r²SCAN predicts that Ir6Gd2C [Fm-3m, no. 225] has a formation enthalpy of -0.45 eV/atom. r²SCAN gives ZnCu4Ir [Cmmm, no. 65] a formation enthalpy of -0.04 eV/atom. r²SCAN predicts that RbBF4 (rubidium tetrafluoroborate) [F-43m, no. 216] has a formation enthalpy of -3.22 eV/atom. In the lab, RbBF4 (Pnma) shows a formation enthalpy of -1880 kJ/mol, or -3.247 eV/atom (298.15 K, National Bureau of Standards critical evaluation of thermochemical measurements). r²SCAN gives ZnK3H5 [I4/mcm, no. 140] a formation enthalpy of -0.32 eV/atom. r2SCAN+rVV10 predicts that ThYH4 [P4/mmm, no. 123] has a formation enthalpy of -0.71 eV/atom. r²SCAN gives Pb4Th5 [P6_3/mcm, no. 193] a formation enthalpy of -0.50 eV/atom. r2SCAN+rVV10 predicts that Ru2MoSc [Fm-3m, no. 225] has a formation enthalpy of -0.24 eV/atom. r²SCAN predicts that V2LaRbO7 [Amm2, no. 38] has a formation enthalpy of -2.85 eV/atom. GGA-PBEsol gives NiTb2N [P6_3/mmc, no. 194] a formation enthalpy of -0.83 eV/atom. r2SCAN+rVV10 predicts that monoclinic sodium yttrium chloride [P2_1/c, no. 14] has a formation enthalpy of -2.37 eV/atom. r²SCAN predicts that CaBrCl [P4/nmm] has a formation enthalpy of -2.28 eV/atom. r²SCAN gives Pt4BaCs [F-43m, no. 216] a formation enthalpy of -0.47 eV/atom. GGA-PBE gives BaAlGe [P-6m2] a formation enthalpy of -0.48 eV/atom. HSE predicts that ScAuO2 [R-3m, no. 166] has a formation enthalpy of -2.32 eV/atom. r²SCAN gives Ti2AlAgO6 [R-3, no. 148] a formation enthalpy of -2.78 eV/atom. GGA-PBEsol gives AuIr3Rh6 [P4/mmm, no. 123] a formation enthalpy of 0.01 eV/atom. r2SCAN+rVV10 gives Hf2ScPo3Te3 [P-31m, no. 162] a formation enthalpy of -0.90 eV/atom. r²SCAN gives AlB4O6N [P6_3mc, no. 186] a formation enthalpy of -2.57 eV/atom. r2SCAN+rVV10 gives CaBe2Sb2 [P-3m1] a formation enthalpy of -0.40 eV/atom. r2SCAN+rVV10 gives CuBiTe2 [P6_3mc, no. 186] a formation enthalpy of -0.15 eV/atom. Measurements on CuBiTe2 (phase not stated) find a formation enthalpy of -61.3 kJ/mol (298 K, EMF). r2SCAN+rVV10 predicts that CuSbTe2 (copper antimony ditelluride) [P6_3mc, no. 186] has a formation enthalpy of -0.06 eV/atom. r²SCAN predicts that Ga2ZnRuNi2 [Pmma, no. 51] has a formation enthalpy of -0.34 eV/atom. r²SCAN gives Os5Mn2Re [Amm2, no. 38] a formation enthalpy of 0.02 eV/atom. r2SCAN+D4 gives ZrTe2 [P63mc] a formation enthalpy of -1.06 eV/atom. Experimentally, ZrTe2 (P-3m1) has a formation enthalpy of -294.1 kJ/mol (powder, 298.15 K, fluorine combustion calorimetry).